1. Hf5 Sb4 (I4/m): DFT-LDA volume 23.4 Å³/atom
2. Sb3Al5PAs7 (R3m): MACE-MPA-0 (machine-learned potential) volume 27.8 Å³/atom
3. Ag5Cu3 (Amm2): PET-OMAD-S (machine-learned potential) volume 14.7 Å³/atom
4. Ca1 Ga1 Pb1 (P6_3/mmc): r2SCAN meta-GGA volume 26.6 Å³/atom
5. Cs1 Eu1 Te2 (P6_3/mmc): MACE-MPA-0 (machine-learned potential) volume 43.6 Å³/atom
6. Cu1 Hf1 Pd1 (I4mm): GGA-PBEsol volume 15.6 Å³/atom
7. C16H8Br8GaS4Se8 (C2/c), ε_[001] = +1%, uniaxial: r2SCAN+D3(BJ)-ATM volume 19.1 Å³/atom [experimental value: unstrained C16H8Br8GaS4Se8 (C2/c): volume = 19.03 Å³/atom (293 K, diffraction)]
8. ordered Ta0.2Nb0.8N (R-3m), external pressure of 6 GPa: MACE-MPA-0 (machine-learned potential) volume 10.8 Å³/atom